First-principles data

crystal, space group, system, functional, remark, result, lab value
BaYMn₂O₅, "P4/mmm, no. 123", [001] axis strained uniaxially by +1.2%, BLYP, not the ground state, magnetic moment 0.88 μB per atom, "unstrained BaYMn2O5 (P4/nmm): saturation moment per atom = 0.1056 μB (powder, magnetization)"
Nb2CuAl, Pmmm, -, LDA, -, density of states within about 0.2 eV of the Fermi energy 0.648 states/eV per atom; Fermi-surface average of vF 3.895 10⁵ m/s, -